When wurtzite SiGe (-2.4% biaxial strain parallel to (0001)) is calculated with SevenNet-0 (machine-learned potential), the mean atomic volume is 21.4 Å³ per atom.

When rhombohedral TlKO₂ [R3̄m] is calculated with DFT (PBEsol), the mean atomic volume is 15.6 Å³ per atom.

When hexagonal SnCu₂In [P6̄m2] is calculated with PET-OMat-S (machine-learned potential), the mean atomic volume is 19.2 Å³ per atom.

When cubic BiLi₃ is calculated with RPBE, the mean atomic volume is 20.0 Å³ per atom.

When TiNbSi [P3m1] is calculated with DFT (PBE), the mean atomic volume is 17.4 Å³ per atom.

We ran PET-OMat-S (machine-learned potential) on tetragonal AlInP₂ [P4̄m2] and found that its mean atomic volume is 23.4 Å³ per atom.

We ran GFN1-xTB (tight binding) on zinc-blende InP [F4̄3m] (+1% biaxial strain parallel to (110)) and found that its mean atomic volume is 27.0 Å³ per atom. Experimentally, unstrained InP (F-43m) has a volume of 25.27 Å³/atom (diffraction).

When zinc-blende ZnSe [F4̄3m] (ε_[001] = -1%, uniaxial) is calculated with rSCAN, the mean atomic volume is 22.6 Å³ per atom. When unstrained ZnSe (F-43m) is measured, the volume is 22.76 Å³/atom (diffraction).

When tetragonal YPS₄ [I4̄] is calculated with DFT (PBEsol), the mean atomic volume is 22.1 Å³ per atom. In experiments on YPS4 (I41/acd), the volume is 22.47 Å³/atom (diffraction).

When antifluorite Rb2S [Fm-3m] is calculated with SevenNet-l3i5 (machine-learned potential), the mean atomic volume is 40.5 Å³ per atom. In the lab, it shows a volume of 37.31 Å³/atom (diffraction).

When GaAl3As4 [P-43m] is calculated with DFT (PBEsol), the mean atomic volume is 22.9 Å³ per atom.

We ran EAM (force field) on tetragonal AlCu₂Ti [P4mm] (remark: doubtful: it relaxed to a cell whose proportions differ from the given one's by over 8%) and found that its mean atomic volume is 14.7 Å³ per atom. Measurements on AlCu2Ti (Fm-3m) find a volume of 13.66 Å³/atom (diffraction).

We ran DFT (PBEsol) on w-BN [P6₃mc] and found that its mean atomic volume is 5.9 Å³ per atom. In the lab, BN (F-43m) shows a volume of 5.91 Å³/atom (diffraction).

When cubic Au [Fm3̄m] is calculated with PET-OMAD-S (machine-learned potential), the mean atomic volume is 16.9 Å³ per atom. In the lab, it shows a volume of 16.96 Å³/atom (diffraction).

When stannite-type ZnCu₂GeTe₄ is calculated with DFT-LDA, the mean atomic volume is 25.6 Å³ per atom.

When tetragonal SnSi₅ [I4̄m2] is calculated with GFN1-xTB (tight binding) (remark: doubtful: it relaxed to a cell whose proportions differ from the given one's by over 8%), the mean atomic volume is 17.5 Å³ per atom.

When tetragonal Ni₂CaP₂ [I4/mmm] is calculated with PET-OMAD-S (machine-learned potential), the mean atomic volume is 13.8 Å³ per atom.

We ran GFN1-xTB (tight binding) on hcp Ag [P6₃/mmc] and found that its mean atomic volume is 18.9 Å³ per atom. Measurements on it find a volume of 17.81 Å³/atom (diffraction).

When cubic Sr₂Si is calculated with DFT (PBEsol), the mean atomic volume is 35.7 Å³ per atom. Experiment gives Sr2Si (Pnma) a volume of 33.35 Å³/atom (diffraction).

When tetragonal LaC₂ (+1.2% biaxial strain parallel to (001)) is calculated with WC, the mean atomic volume is 17.0 Å³ per atom. Experiment gives unstrained LaC2 (I4/mmm) a volume of 16.95 Å³/atom (diffraction).

We ran PET-OMat-S+D3(BJ) (machine-learned potential) on zinc-blende ZnO (+1.2% biaxial strain parallel to (001)) and found that its mean atomic volume is 12.2 Å³ per atom. In the lab, unstrained ZnO (P63mc) shows a volume of 11.90 Å³/atom (293 K, diffraction).

When cubic AlRu₂Nb [Fm3̄m] is calculated with DFT (r2SCAN), the mean atomic volume is 14.7 Å³ per atom. In experiments on AlRu2Nb (Fm-3m), the volume is 14.43 Å³/atom (diffraction).

We ran DFT-LDA on fcc Cu and found that its mean atomic volume is 10.9 Å³ per atom. Measurements on Cu (Fm-3m) find a volume of 11.81 Å³/atom (diffraction).

When orthorhombic B₂NP [Amm2] (ε_[100] = -3%, uniaxial) is calculated with r2SCAN+rVV10, the mean atomic volume is 10.3 Å³ per atom.